First-principles data

compound & symmetry & system & method & remark & result & measured \\
\hline
PtCuSb & F$\bar{4}$3m & - & PET-MAD-S 1.6 (machine-learned potential) & - & wavenumber of the lowest-lying optical phonon at the Brillouin zone centre (negative if imaginary) 133.6 cm-1 & - \\
ZnCuLa$_2$ & R3m & - & HSE06+D3(BJ) & doubtful: it relaxed to a cell whose proportions differ from the given one's by over 8% & calculated energy band gap 0.00 eV & - \\
In$_4$AuCuSc$_6$ & I4/mmm & -3% biaxial strain in the (001) plane & DFT-r2SCAN & without LO-TO splitting & maximum zone-center phonon frequency (no LO-TO splitting) 257 cm-1 & - \\
VTi$_2$C$_2$Si & P6$_3$mc & - & DFT-r2SCAN & - & ρ$_{calc}$ 4.822 g/cc; mean nearest-neighbor separation 2.161 Å; a 3.019 Å; c-axis length 17.35 Å; mean distance between the vanadium site and the 3 closest atoms 2.033 Å & - \\
TiRh3 & Pm-3m & +3% uniaxial strain along [111], other dimensions held & BEEF-vdW & - & calculated energy band gap 0.00 eV & unstrained TiRh3 (Pm-3m): band gap = 0 eV (a metal, no gap) \\
altaite (lead(II) telluride) & - & +2.4% uniaxial strain along [111] & SG4 & - & wavenumber of the lowest-lying optical phonon at the Brillouin zone centre (negative if imaginary) 43.86 cm-1 & - \\
AgTeO & P1 & -2% biaxial strain in the (001) plane & DFT-PBEsol & - & longest O bond length in the first coordination shell 1.914 Å; strain along the (001) plane normal 2.775 % & - \\
GaIn$_3$Se$_2$S$_2$ & R3m & +1% biaxial strain in the (0001) plane & PET-OMat-S+D3(BJ) (machine-learned potential) & without LO-TO splitting & maximum zone-center phonon frequency (no LO-TO splitting) 279 cm-1 & - \\
K2ZnZrS4 & P2/m & - & DFT-PBEsol & - & conduction-band effective mass 0.50 mₑ & - \\
CdSrBaTeO$_6$ & Cm & - & DFT-r2SCAN & - & formation energy -2.16 eV/atom & - \\
CuAgBaSi & R3m & - & DFT-PBEsol & without LO-TO splitting & maximum zone-center phonon frequency (no LO-TO splitting) 275 cm-1 & - \\
Pt$_4$CrV & Pmmm & - & DFT-r2SCAN & doubtful & wavenumber of the lowest-lying optical phonon at the Brillouin zone centre (negative if imaginary) 63.84 cm-1 & - \\
Mn2FePd & Pmm2 & at 4 GPa & DFT-HSE06 & doubtful: the cells may be in different spin or electronic states, so their differences needn't come from the stated change & wavenumber of the lowest-lying optical phonon at the Brillouin zone centre (negative if imaginary) -160.5 cm-1 & - \\
Al$_2$FeMn & P4/mmm & -1% biaxial strain in the (100) plane & DFT-HSE06 & - & calculated energy band gap 0.00 eV & - \\
AlInO2 & I4mm & - & DFT-PBEsol & - & formation energy -1.90 eV/atom & - \\
AuK$_3$Rb$_2$O$_2$Te & Pmm2 & on the lattice of Rb2K3AgO2Te & DFT-PBEsol & without LO-TO splitting & maximum zone-center phonon frequency (no LO-TO splitting) 584 cm-1 & - \\
Sb2S3 & P21/c & +1.6% biaxial strain in the (010) plane, other dimensions held & HISS+SOC & - & calculated energy band gap 2.63 eV & unstrained Sb2S3 (Pnma): band gap = 1.7 eV (0 K) \\
ordered W$_{0.5}$Mo$_{0.5}$S$_2$ & P$\bar{6}$m2 & -3% uniaxial strain along [11-20] & BEEF-vdW & - & wavenumber of the lowest-lying optical phonon at the Brillouin zone centre (negative if imaginary) 15.49 cm-1 & - \\
ZnCu$_2$SiS$_2$Te$_2$ & C2 & - & DFT-HSE06 & - & wavenumber of the lowest-lying optical phonon at the Brillouin zone centre (negative if imaginary) 66.40 cm-1 & - \\
2H-niobium(IV) selenide & P6$_3$/mmc & +3% biaxial strain in the (0001) plane & DFT (LDA) & - & mean atomic volume 22.2 Å3/atom & unstrained NbSe2 (P63/mmc): volume = 21.44 Å³/atom (diffraction) \\
WNbVC$_3$ & I4mm & - & vdW-DF-C09 & - & calculated energy band gap 0.00 eV & - \\
Cd4Hg2S4TeSe & P1 & +4.5% biaxial strain in the (001) plane, other dimensions held & MACE-MPA-0 (machine-learned potential) & - & E$_{strained}$ − E$_{unstrained}$ 31.72 meV atom⁻¹; average in-plane stress (σ$_{xx}$ + σ$_{yy}$)/2 (tensile > 0) 3.569 GPa & - \\
PbAgSb & F$\bar{4}$3m & - & DFT-r2SCAN & - & mean atomic volume 27.6 Å3/atom & - \\
CsO & Cmce & +1.5% uniaxial strain along [010] & GAM & - & static dielectric constant κ 9.5 & - \\
TlAlPAs & Cc & - & SOGGA11-X & - & calculated E$_g$^dir 2.661 eV & - \\
In$_2$Ti$_6$O & P$\bar{3}$m1 & - & DFT-r2SCAN & - & calculated energy band gap 0.00 eV & - \\
BiAlZn$_2$O$_6$ & R3 & -3% biaxial strain in the (11-20) plane & DFT-PBEsol & doubtful & one-third of the trace of the high-frequency dielectric tensor 5.790; zero-frequency electronic refractive index (directional average) 2.406 & - \\
Sc3InY2N6 & P3m1 & - & HISS & - & calculated energy band gap 1.91 eV & - \\
kesterite copper zinc tin selenide & - & - & DFT (LDA) & - & formation energy -0.37 eV/atom & formation enthalpy = -391.91 kJ/mol (298 K, calorimetry from elements) \\
HfZrGeS$_6$ & P3m1 & - & rVV10 & - & incompressibility 39 GPa & - \\
Ti$_2$CS & R3m & on the lattice of Hf2CS & SCAN & doubtful: the average over energy may be far from the value at the Fermi level itself, and can even change the other way & density of electronic states g(E) within roughly 0.2 eV on either side of the Fermi level 0.252 states/eV per atom & - \\
NiPdScMg & F$\bar{4}$3m & - & vdW-DF-cx & without LO-TO splitting & maximum zone-center phonon frequency (no LO-TO splitting) 303 cm-1 & - \\